DFT results

Q: What does GFN1-xTB (tight binding) give for Ga3AsP2 (#36)?
A: The volume is 23 Å³ per atom.

Q: What does DFT-PBEsol give for a film, in (111) orientation, of ZrIr3 (ca. 9 Å thick)?
A: The density of states within about 0.2 eV of the Fermi level is 1.131 states/eV per atom.

Task: estimate the DFT-PBE result for zinc-blende InP(110) (thickness t = 8.4 Å).
Answer: electron affinity 4.0 eV
In experiments on the (110) surface of InP (F-43m), the electron affinity is 4.38 eV (single crystal, (110) face, photoelectric threshold minus gap).

Q: What does DFT-PBEsol give for Al5InP6(010) (#8) (thickness t = 5.9 Å)?
A: The surface energy is 1.0 J/m².

Task: estimate the PBE+D3(BJ) result for ZrSnS4 (P3m1).
Answer: lattice constant a 3.651 Å and lattice constant c 23.23 Å

Task: estimate the DFT-PBEsol result for a sheet of C (Fmmm) (4 layers).
Answer: work function 4.3 eV
As measured, C (P63/mmc) has a work function of 4.8 eV (film, 7 layers, Kelvin probe force microscopy in ultra-high vacuum).

Q: What does DFT-PBE give for ordered Si0.5Ge0.5(010) (#8) (d_slab = 6.0 Å, hydrogen termination)?
A: The distance between the film's outermost nuclei other than H is 3.951 Å and the shortest distance between two atoms other than H is 2.356 Å.

Task: estimate the MACE-MPA-0+D3(BJ) (machine-learned potential) result for MgSn3O4 (#107).
Answer: lowest optical phonon at the zone centre (negative if imaginary) 79.33 cm⁻¹